hexagonal Ti3Sn, at 6 GPa by DFT-PBEsol -> length of lattice vector a 5.749 angstrom, c lattice constant 4.635 angstrom, D_calc 6.567 g/cc, average nearest-neighbor distance ⟨d_NN⟩ 2.839 angstrom, shortest center-to-vertex distance in the Sn coordination polyhedron 2.865 angstrom, longest Sn bond length in the first coordination shell 2.874 angstrom [measured: Ti3Sn (D0_19, Ni3Sn type, P63/mmc) at ambient pressure: a = 5.916, c = 4.764 Å; Ti3Sn (P63/mmc) at ambient pressure: density = 6 g/cm³]
HfMoN2 [P-6m2], +1.5% biaxial strain in the (11-20) plane, other dimensions held by DFT-PBEsol -> electronic density of states near the Fermi level (within about 0.2 eV) 0.625 states/eV per atom, energy relative to the unstrained structure 9.754 meV atom⁻¹, ⟨σ_∥⟩ (tension positive) 10.06 GPa
rhombohedral MgZn3S3Se [R3m] by DFT-PBEsol -> directionally averaged hole effective mass (harmonic mean) 0.375 m0
cubic Ta6GaPb [Pm-3] by PET-OMat-S (machine-learned potential) -> mean atomic volume 18.5 Å³/atom
PbTiO3 [I4/mcm] by DFT-PBE -> D_calc 8.064 g/cc, average nearest-neighbor distance ⟨d_NN⟩ 2.131 angstrom, length of lattice vector a 5.604 angstrom, c lattice constant 7.950 angstrom, mean distance d_avg of the 12 nearest atoms from the Pb site 2.806 angstrom [measured: PbTiO3 (tetragonal perovskite, P4mm): density = 7.97 g/cm³]
rhombohedral ordered GaAs0.2Sb0.8 [R3m] by DFT-PBEsol -> length of lattice vector a 4.264 angstrom, c lattice constant 52.16 angstrom, D_calc 5.523 g/cc, average nearest-neighbor distance ⟨d_NN⟩ 2.585 angstrom, shortest center-to-vertex distance in the As coordination polyhedron 2.456 angstrom, longest As bond length in the first coordination shell 2.562 angstrom
Nb2CrFe [P4/mmm] by SevenNet-0 (machine-learned potential) -> mean atomic volume 14.4 Å³/atom
monoclinic Lu4HfO4Se4 [C2/m] by DFT-PBEsol -> average electron effective mass 0.30 m0
In2GaSeS3 [P3m1], +4.5% uniaxial strain along [11-20] by rev-vdW-DF2 -> electronic density of states near the Fermi level (within about 0.2 eV) 0.424 states/eV per atom, energy relative to the unstrained structure 3.768 meV atom⁻¹, σ_uniaxial (tensile > 0) 1.178 GPa
InSbSTe2, sheet by PBE+SOC (remark: doubtful) -> electron affinity (EA) 5.11 eV
TaN [I41md], -2% biaxial strain in the (001) plane by SevenNet-0+D3(BJ) (machine-learned potential) -> mean atomic volume 10.5 Å³/atom [measured: unstrained TaN (P6/mmm): volume = 11.31 Å³/atom (diffraction)]
orthorhombic Ga2O3 [Pna21], on the lattice of Al2O3 by DFT-PBEsol (remark: doubtful) -> directionally averaged hole effective mass (harmonic mean) 3.196 m0